{"compound": "tetragonal HfTiN2", "space_group": "P4/mmm", "system": "+2% equibiaxial strain in (001), other strain components zero", "method": "PW91", "calculated band gap [eV]": 0.0}
{"compound": "rhombohedral KYS2", "space_group": "R-3m", "system": "[11-20] axis strained uniaxially by +1.5%", "method": "HSE06@PBE", "calculated band gap [eV]": 3.4, "expt.": "KYS2 (R-3m): band gap = 4.01 eV (doped, band edge in photoluminescence excitation)"}